First-principles data

GGA-PBE predicts that CaAgAs [No. 129] has a magnetic moment of 0.0 μB/atom.
r²SCAN predicts that Zr<sub>5</sub>PdSb<sub>3</sub> [No. 193] has a formation energy of -0.8 eV/atom.
r²SCAN+rVV10 gives TlInCl<sub>2</sub> [No. 166] a density of 5.08 g/cm³, an energy above competing phases of 87 meV/atom and a cohesive energy of 2.95 eV/atom.
r²SCAN predicts that Ra4Sr2Bi2O11 [I4/mmm] has a volume of 18 Å³/atom.
r²SCAN gives MoN [P-6m2] (no spin) a volume of 10 Å³/atom. When MoN (P63mc) is measured, the volume is 10.01 Å³/atom (diffraction).
r²SCAN linear response gives CsFeO<sub>2</sub> [No. 19] a magnon bandwidth by linear response of 190 meV, a Curie-Weiss temperature by linear response of -1577 K and a magnon speed by linear response of 61.4 km/s.
r²SCAN+rVV10 gives gallium(II) oxide [No. 194] a density of 5.40 g/cm³ and a cohesive energy of 4.57 eV/atom.
r²SCAN gives ScUO<sub>4</sub> [No. 140] a volume of 12 Å³/atom.
HSE gives NaDyO<sub>2</sub> [No. 15] (remark: 4f levels left out) a theoretical band gap of 5.9 eV.
GGA-PBE gives MgV<sub>3</sub>Ni<sub>2</sub>B<sub>4</sub> [No. 47] a magnetic moment of 0.0 μB/atom.
r²SCAN predicts that BaLaH5 [I41md] has a density of 4.61 g/cm³, an energy above competing phases of 14 meV/atom and a cohesive energy of 3.17 eV/atom.
r²SCAN predicts that HfMnSi [No. 189] has a volume of 16 Å³/atom.
GGA-PBE predicts that Cr<sub>4</sub>AlB<sub>4</sub> [No. 71] has a volume of 9 Å³/atom.
r²SCAN gives CaRu<sub>2</sub>As<sub>2</sub> [No. 139] a bulk modulus of 104 GPa.
r²SCANh predicts that LuSeF [P21/m] has a theoretical band gap of 3.2 eV.
HSE predicts that zavaritskite (bismuthyl fluoride) has a theoretical band gap of 4.5 eV. In experiments on it, the band gap is 3.6 eV (matlockite (PbFCl) type).
r²SCAN+rVV10 predicts that TlGa<sub>2</sub>F<sub>9</sub> [No. 150] has a shear modulus of 32 GPa and a Young's modulus of 79 GPa.
r²SCAN gives K<sub>2</sub>P<sub>3</sub> [No. 69] a density of 1.98 g/cm³, an energy above competing phases of -37 meV/atom and a cohesive energy of 2.95 eV/atom.
r²SCAN predicts that Pd2ZnAl2 [P-3m1] has a magnetic moment of 0.0 μB/atom.
r²SCAN+rVV10 predicts that TlAl2AsO6 [C2/m] has a density of 5.21 g/cm³, an energy above competing phases of 75 meV/atom and a cohesive energy of 5.26 eV/atom.
r²SCAN predicts that Th<sub>3</sub>RuPt<sub>2</sub>Al<sub>3</sub> [No. 189] has a formation energy of -1.0 eV/atom.
r²SCAN gives PdCuBe<sub>2</sub> [No. 123] a formation energy of -0.3 eV/atom.
r²SCAN gives Ba<sub>2</sub>NiNbO<sub>6</sub> [No. 166] a magnetic moment of 0.0 μB/atom.
r²SCAN predicts that tetragonal Mn2Si2Y [I4/mmm, No. 139] has a magnetic moment of 0.0 μB/atom.